At the r²SCAN level, BCuPt2 (Immm, no. 71) shows a calculated Eg of 0.00 eV.
At the HSE level, zinc oxide (ZnO) (P6cc, no. 184) shows a calculated Eg of 2.74 eV. When ZnO (wurtzite, P63mc) is measured, the band gap is 3.38 eV.
According to r²SCAN+rVV10, AsGe2Tc3 (Pnma, no. 62) has a calculated Eg of 0.00 eV.
At the r²SCAN+rVV10 level, HoErOs4 (P63mc) (remark: 4f levels left out) shows a calculated Eg of 0.00 eV.
At the r²SCAN+rVV10 level, Ca3Mg2Ru2Si2 (I4/mmm, no. 139) shows a calculated Eg of 0.00 eV.
At the r²SCAN level, As8Ni2Zr7 (Pm, no. 6) shows a calculated Eg of 0.00 eV.
According to HSE, AgB3O5 (P2_12_12_1, no. 19) has a calculated Eg of 4.96 eV.
At the r²SCAN level, PtRhSb (Pnma, no. 62) shows a calculated Eg of 0.00 eV.
According to HSE, LuS8V6 (P2/c, no. 13) has a calculated Eg of 0.82 eV.
According to HSE, BaGeSn (P3m1, no. 156) (remark: without spin-orbit coupling) has a calculated Eg of 0.08 eV.
According to HSE, B3O6Ti (Pnma, no. 62) has a calculated Eg of 3.02 eV.
According to r²SCAN, Gd2BiO2 (I4/mmm) has a calculated Eg of 0.00 eV.
At the r²SCAN+rVV10 level, Au3Cs2Cu3S4 (P-1, no. 2) shows a calculated Eg of 1.46 eV.
According to HSE, Al2C35OSi34 (Fmm2, no. 42) has a calculated Eg of 2.10 eV.
According to HSE, CaAgCl3 (R3c) has a calculated Eg of 4.28 eV.
According to G0W0 with spin-orbit coupling, HgMg2Se4Zn (I-42m, no. 121) has a calculated Eg of 2.44 eV.
According to HSE, Ni8Se15Si (Cm, no. 8) has a calculated Eg of 0.75 eV.
According to r²SCAN, MgNi6SnN2 (Fm-3m) has a calculated Eg of 0.00 eV.
According to HSE, Ga23In8IrO48 (P1, no. 1) has a calculated Eg of 1.80 eV.
At the r²SCAN level, Hf4TaC4N (C2/m) shows a calculated Eg of 0.00 eV.
According to r²SCANh, BBa6Mo5O23 (P-1, no. 2) has a calculated Eg of 2.44 eV.
At the GGA-PBEsol level, LaHfN2 (R-3m) shows a calculated Eg of 0.00 eV.
At the HSE level, As6O2Sr11 (P-4m2, no. 115) shows a calculated Eg of 1.51 eV.
According to r²SCAN+U, Na15O20W4 (P-1, no. 2) has a calculated Eg of 0.94 eV.